Computed values

- hexagonal rhenium diboride (space group No. 194), uniaxial [1-100] strain of +2%: PET-OMat-S (machine-learned potential) cell volume per atom 9.3 A^3/atom; vs measured: unstrained ReB2 (P63/mmc): volume 9.08 Å³/atom (diffraction)
- tetragonal ordered Sn0.5Ge0.5O2 (space group No. 119), uniaxial [001] strain of -1.2%: rigid-ion Morse (force field) ΔE vs. the undeformed cell 0.929 meV atom⁻¹, uniaxial stress σ (positive in tension) -2.150 GPa
- monoclinic ScLaSi2O7 (space group No. 5), +2.4% biaxial (010) strain at constant perpendicular cell length: PBEsol effective mass of electrons 2.39 m0
- MnFe5 (space group P-3m1), -0.75% biaxial strain in the (0001) plane: PBEsol D(E) averaged from about 0.2 eV below to about 0.2 eV above E_F 1.069 states/eV per atom, electron spin polarization in an energy window around E_F 45.10 %, highest spin magnetic moment among all atomic sites 2.085 μ_B, average in-plane normal stress (+ tensile, − compressive) -3.726 GPa
- monoclinic Fe2Pd (space group No. 12): PET-OMat-S (machine-learned potential) (remark: not the ground state; doubtful: it relaxed to a cell whose proportions differ from the given one's by over 8%) arithmetic mean of the Voigt and Reuss shear moduli 20.27 GPa, VRH-averaged elastic modulus E 58.21 GPa, ω_max(Γ) of the simulation cell 266.1 cm^-1, Voigt-Reuss-Hill Poisson ratio ν_VRH 0.436, polycrystalline longitudinal sound velocity 4.418 km s⁻¹, speed of sound (shear waves, polycrystal) 1.490 km s⁻¹
- Ti3Hf2C2N3 (space group Cm), -4.5% biaxial strain in the (010) plane: SevenNet-0 (machine-learned potential) cell volume per atom 10.2 A^3/atom
- trigonal CaH2O2 (space group No. 164), +4.5% biaxial (0001) strain at constant perpendicular cell length: PBE+D3(BJ) ε_s 9.1
- beta-silicon nitride (space group No. 176), uniaxial [0001] strain of +0.8%: HSE06@PBE calculated energy band gap 5.54 eV; vs measured: unstrained Si3N4 (amorphous): band gap 5.0 eV (approximate value)
- C49 titanium disilicide (space group No. 63): vdW-DF-C09 calculated energy band gap 0.00 eV; vs measured: band gap 0 eV (C49, metallic, no gap)
- tetragonal In2CuCo (space group No. 123): PBEsol (remark: not the ground state) crystallographic density D_x 9.454 g/cm3, average nearest-neighbour interatomic distance 2.700 Å, lattice parameter a 3.118 Å, c-axis length 6.362 Å, average nearest-neighbor distance at the 13-coordinate In site 2.867 Å
- monoclinic HfTiGe2Si2 (space group No. 5), in the TiTaGe2Si2 lattice: rSCAN calculated energy band gap 0.00 eV
- tetragonal Al4SbAs2P (space group No. 111): PBE incompressibility 65 GPa